DFT results

Within r2SCAN, PtGeAs (F-43m) is found to have a volume of 19 A^3/atom. Within r2SCAN, Ru2IrNiSi8 (R3m) is found to have a formation energy from the elements of -0.4 eV/atom. Within PET-OMAD-S (machine-learned potential), BaSrTi2O6 (barium strontium titanium oxide) (Amm2) (external pressure of 6 GPa) is found to have a volume of 12 A^3/atom. ZrNb2MoN4 (zirconium niobium molybdenum nitride) (P-3m1) ((11-20) biaxial strain, ε = +2%) was studied in PBEsol, where its calculated electronic band gap equals 0.0 eV. Zn4TeSe3 (P-43m) (at 2 GPa) was studied in HSE06@PBE, where its calculated lowest direct band-gap energy E_dir equals 1.959 eV. Al2CS (P3m1) ((11-20) biaxial strain, ε = -2.4%) was studied in PBEsol+D3 (remark: doubtful), where its hole conductivity effective mass (directional harmonic mean) equals 0.532 m₀. LaNbO4 (lanthanum niobium oxide) (Cmmm) (external pressure of 1.5 GPa) was studied in PBE, where its hole conductivity effective mass (directional harmonic mean) equals 1.303 m₀. the Mn-Fe-Sn compound Mn5FeSn2 (Amm2) was studied in rev-vdW-DF2, where its DOS near EF (about ±0.2 eV) equals 0.873 states/eV per atom, its DOS spin polarization near EF equals 9.58 % and its largest local spin magnetic moment μ_spin equals 1.720 μ_B. TaNb3V2C3 (tantalum niobium vanadium carbide) (Cm) was studied in PBE, where its DOS near EF (about ±0.2 eV) equals 0.402 states/eV per atom. Within PBE, the Zr-Co-Pt compound Zr4CoPt15 (P4/mmm) is found to have an a-axis lattice constant of 4.018 Å and a c of 20.10 Å. the Pt-Cu-In compound Pt2CuIn (P4/mmm) (uniaxial [100] strain of -1%) was studied in PET-OMat-S (machine-learned potential), where its energy difference ΔE with respect to the unstrained lattice equals 0.659 meV per atom and its uniaxial normal stress (compression negative) equals -1.279 GPa. Within rev-vdW-DF2, Ge2ScGaTe5 (P3m1) is found to have a DOS near EF (about ±0.2 eV) of 0.411 states/eV per atom. Within PET-MAD-S 1.6+D3(BJ) (machine-learned potential), Cs4ZrSnI12 (cesium zirconium tin iodide) (R-3m) ((11-20) biaxial strain, ε = +0.75%) is found to have a volume of 43 A^3/atom. Within r2SCAN, NbMoRu3Co3 (Pm) is found to have a DOS near EF (about ±0.2 eV) of 0.761 states/eV per atom. Within PET-OMAD-S (machine-learned potential), the Ga-Li compound Ga3Li (Pm-3m) ((111) biaxial strain, ε = -0.8%) (remark: without LO-TO splitting) is found to have an ω_max(Γ) of 331 1/cm. Within SevenNet-l3i5 (machine-learned potential), Ce3ZrO8 (cerium zirconium oxide) (C2/m) (external pressure of 10 GPa) (remark: without LO-TO splitting) is found to have an ω_max(Γ) of 599 1/cm. Within WC, a sheet of Fe2S2Se (remark: not the ground state) is found to have a DOS near EF (about ±0.2 eV) of 1.143 states/eV per atom, a DOS spin polarization near EF of -1.47 % and a largest local spin magnetic moment μ_spin of 0.705 μ_B. Within PBEsol, Cu6SeS5 (P3m1) (sheared by +3% between the [0001] and [1-100] axes) is found to have an average nearest-neighbor distance of 2.211 Å, a shortest bond length from S to its first coordination sphere of 2.101 Å and a longest S–X distance (X = first-shell neighbor) of 2.320 Å. Within WC, the Ru-Co-Ni compound RuCo3Ni2 (Pmmm) is found to have a net magnetization of 0.9 μB/atom. Zn2SeTe (R3m) was studied in SevenNet-l3i5 (machine-learned potential) (remark: without LO-TO splitting), where its ω_max(Γ) equals 193 1/cm. Within PBE+D3(BJ), ordered Zr0.5Ti0.5S2 (P-3m1) (sheared by +5.4% between the [0001] and [1-100] axes) is found to have a frequency of the lowest Γ-point optical mode (negative values denote imaginary frequencies) of 29.10 1/cm. cubic Na3SbS4 was studied in r2SCAN, where its me* equals 0.86 m₀. Within PBEsol, InGa2Al3N6 (indium gallium aluminum nitride) (P3m1) ((11-20) biaxial strain, ε = -0.8%) is found to have a volume of 11 A^3/atom. fcc Sr was studied in PBE, where its density ρ equals 2.655 g/cm3, its average nearest-neighbor distance equals 4.264 Å, its a-axis lattice constant equals 6.030 Å and its mean Sr-site bond distance (CN = 12) equals 4.264 Å. As measured, it has a density of 2.54 g/cm³ (at STP) and a = 6.085 Å (α, cF4). ordered CdSe0.5Te0.5 (R3m) ((0001) biaxial strain, ε = -1%) was studied in PBE, where its energy difference ΔE with respect to the unstrained lattice equals 1.448 meV per atom and its average in-plane stress (tensile positive) equals -0.712 GPa. NaCl-type CuBr was studied in PBEsol, where its bulk modulus B0 equals 66 GPa. Experiment gives CuBr (F-43m) a bulk modulus of 36.6 GPa (powder, high-pressure neutron diffraction). the Pt-Ag-Cu-Al compound PtAgCuAl (Pmmm) (uniaxial [010] strain of +0.5%) was studied in MACE-MPA-0 (machine-learned potential), where its energy difference ΔE with respect to the unstrained lattice equals 0.095 meV per atom and its uniaxial normal stress (compression negative) equals 0.407 GPa. BaCaZr2O6 (barium calcium zirconium oxide) (I-42m) was studied in LDA, where its volume equals 13 A^3/atom. Within PBEsol, Sr2RuSnO6 (strontium ruthenium tin oxide) (I4/m) ((001) biaxial strain, ε = -0.8%) is found to have a DOS near EF (about ±0.2 eV) of 0.504 states/eV per atom, a DOS spin polarization near EF of -99.56 %, a largest local spin magnetic moment μ_spin of 1.373 μ_B, an energy difference ΔE with respect to the unstrained lattice of 1.640 meV per atom and an average in-plane stress (tensile positive) of -2.284 GPa. A sheet of WS2 (tungsten sulfide) was studied in PBE, where its electron affinity χ equals 3.9 eV. CuBiO2 (copper bismuth oxide) (Immm) ((010) biaxial strain, ε = -2.25%) was studied in r2SCAN, where its me* equals 0.37 m₀. Ti3SeS2 (P-6m2) (uniaxial [0001] strain of -0.5%) was studied in PBE, where its mean strain normal to the load axis equals 0.149 %.